DFT results

| crystal | space group | system | theory | Curie temperature from HSE06 energy mapping [K] | lab value |
|---|---|---|---|---|---|
| NiCuKF6 | F-43m, #216 | transition: Curie | HSE06 fit to orders, Monte Carlo | 623 | - |
| Cr8InCd3AsSe3S12 | Pm, #6 | transition: Curie | HSE06 fit to orders, Monte Carlo | 135 | - |
| Sr2CrOsO6 | R-3 | transition: Curie | HSE06 fit to orders, Monte Carlo | 499 | Curie temperature 725 K (roughly, by SQUID magnetometry, on a polycrystal) |